DFT results

With GGA-PBEsol, we obtain for Cd(In) in bct indium (site fraction 1/27) an electronic DOS in a window of about ±0.4 eV centered on the Fermi energy of 0.433 states/eV per atom.
With revPBE, we obtain for the (100) CdZn2S2Se surface in Imm2 (8.0-Å-thick slab) (remark: doubtful: it includes the strain energy of another functional's geometry) a surface energy σ of 0.31 J m-2.
Calculations on the (10-11) surface of icosahedral boron arsenide (B6As) (9.7-Å-thick slab) with HSE (remark: doubtful: the step to a band edge, which was taken from another method's bands, may not hold here) yield a theoretical band gap of 0.75 eV. Measurements on bulk B6As (R-3m) find a band gap of 3.2 eV.
With r²SCAN, we obtain for the (111) surface of Al in Fm-3m (7.0 Å film) (remark: doubtful) an electronic DOS in a window of about ±0.2 eV centered on the Fermi energy of 0.306 states/eV per atom.
With GGA-PBEsol, we obtain for the (100) intermetallic MoReNi4 surface in C2/m (3.8-Å-thick slab) a theoretical band gap of 0.00 eV.
With r²SCAN, we obtain for the (010) intermetallic Ta2W2Mo surface in Cm (9.0-Å-thick slab) a WF of 4.74 eV.
With RPBE, we obtain for a (111)-oriented film of strontium hydride (around 10 angstroms thick, outermost hydrogen swapped out for bromine) an IP of 6.65 eV.
Calculations on the (110) L10 NiCu surface in P4/mmm (3.5-Å-thick slab) with GGA-PBE (remark: doubtful) yield an electronic DOS in a window of about ±0.2 eV centered on the Fermi energy of 1.861 states/eV per atom.
Calculations on a (110)-oriented film of intermetallic MgTiAgTl (around 10 angstroms thick, outermost thallium swapped out for gallium) with r²SCAN (remark: doubtful) yield a DOS(E_F) of 0.548 states/eV per atom.
With HSE, we obtain for Ge(N) (site 1 of 4) in YGa3N4 (yttrium gallium nitride) in P3m1 (25% Ge substitution) (remark: doubtful: the k-mesh, or the interpolation on it, may be too coarse) a net spin magnetisation per cell of 0.040 μB and a maximum atom-resolved spin moment of 0.034 μB.
With SevenNet-0 (machine-learned potential), we obtain for intermetallic Mn2NiZn in P4/mmm a lowest zone-centre optic mode frequency (negative when imaginary) of 121.6 1/cm.
Calculations on SnZn3O4 (tin zinc oxide) in Cm with r²SCAN yield a density of 5.927 g cm⁻³, an average nearest-neighbour interatomic distance of 1.988 Å, a cell parameter a of 22.55 Å, a lattice parameter b of 3.276 Å, a c of 5.818 Å and a β (conventional cell) of 99.01 degrees.
Calculations on Li6Hf2O7 in C2/c with GGA-PBE yield a cell parameter a of 10.43 Å, a lattice parameter b of 5.980 Å, a c of 10.18 Å and a β (conventional cell) of 100.4 degrees. Experimentally, it has a = 10.416, b = 5.968, c = 10.159 Å (powder X-ray diffraction, on the paper's own axes).
Calculations on a nanosheet of carbon with PET-OMAD-S (machine-learned potential) yield a mean 2D Young's modulus of 333.1 N/m.
With GGA-PBE, we obtain for ZrPtSi2 (zirconium platinum silicide) in Pmn21 a formation energy of -0.71 eV/atom.
With PW91, we obtain for the (010) intermetallic CoPt2Ni2 surface in Imm2 (7.2-Å-thick slab) (remark: doubtful: it includes the strain energy of another functional's geometry) a surface energy σ of 1.94 J m-2.